First-principles data

Within DD-r2SCANH, ZnCdAl$_{2}$I$_{8}$ (space group P1, #1) is found to have a calculated smallest direct gap of 4.199 eV.
Within PET-OMAD-S (machine-learned potential), BeZnTe$_{2}$ (space group Cm, #8) is found to have a shear modulus (Hill average) of 30.39 GPa, a Young's modulus (Hill average) of 76.54 GPa, a highest zone-centre vibration of the computed cell of 471.8 cm⁻¹, a Poisson's ratio (Hill average) of 0.259, a longitudinal speed of sound in a polycrystal of 4.127 km/s and a transverse speed of sound in a polycrystal of 2.352 km/s.
Within rVV10, BS (space group Fmm2) (remark: without LO-TO splitting) is found to have a top optical phonon of 982 cm-1. In experiments on BS (rhombohedral layered r-BS, R-3m), the highest zone-centre phonon is 1041 cm⁻¹ (powder, Raman scattering).
Within AM05, Ga2Al4P3Sb3 (space group P-4m2) is found to have a calculated smallest direct gap of 0.438 eV.
Within PBEsol+DMFT, Co4Pd (space group C2/m) is found to have a largest lasting moment of a d shell in the paramagnet of 1.119 μB, a largest instantaneous moment of a d shell of 1.720 μB and a mass enhancement of the quasiparticles of 2.715.
Within HSE06, SnCdHg$_{3}$S$_{5}$ (space group R3m, #160) is found to have a volume of 27 Å³/atom.
Within MACE-MPA-0 (machine-learned potential), MgHgSn$_{2}$P$_{4}$ (space group I$\bar{4}$, #82) (+1.6% strain along [001], no Poisson relaxation) is found to have a lowest optical phonon at the zone centre (negative if imaginary) of 37.45 cm⁻¹.
Cd$_{2}$Mg$_{2}$STe$_{3}$ (space group P3m1, #156) was studied in PBEsol (remark: without LO-TO splitting), where its top optical phonon equals 287 cm-1.
Cd$_{5}$HgSTe$_{5}$ (space group P3m1, #156) was studied in r2SCAN, where its volume equals 34 Å³/atom.
Within AM05, ZrTiV$_{2}$N$_{4}$ (space group Pmmm, #47) is found to have a density of states within about 0.2 eV of the Fermi level of 0.646 states/eV per atom.
Within r2SCAN, In$_{5}$AlN$_{6}$ (space group P$\bar{4}$m2, #115) is found to have an energy of formation of -0.3 eV/atom.
SrCu$_{2}$O$_{3}$ (space group Pmmn, #59) (-1.5% strain along [001], no Poisson relaxation) was studied in HSE12s, where its density of states within about 0.4 eV of the Fermi level equals 0.239 states/eV per atom, its energy relative to the unstrained cell equals 1.099 meV/atom and its uniaxial stress, positive in tension equals -1.786 GPa.
D022 TaNi$_{3}$ (space group I4/mmm, #139) was studied in HISS, where its calculated band gap equals 0.0 eV.
BaCaZnCd (space group F$\bar{4}$3m, #216) (cell parameters taken from BaCaZnIn) was studied in r2SCAN (remark: doubtful), where its electron-phonon coupling constant λ equals 0.704.
HfNbRuN$_{3}$ (space group P312, #149) was studied in HSE06, where its calculated band gap equals 0.0 eV.
Within PET-OMat-S+D3(BJ) (machine-learned potential), delafossite CuGaO$_{2}$ (space group R$\bar{3}$m, #166) (biaxially strained by +0.5% in the (10$\bar{1}$0) plane) (remark: without LO-TO splitting) is found to have a top optical phonon of 685 cm-1. As measured, unstrained CuGaO2 (rhombohedral delafossite, R-3m) has a highest zone-centre phonon of 729 cm⁻¹ (Raman spectroscopy).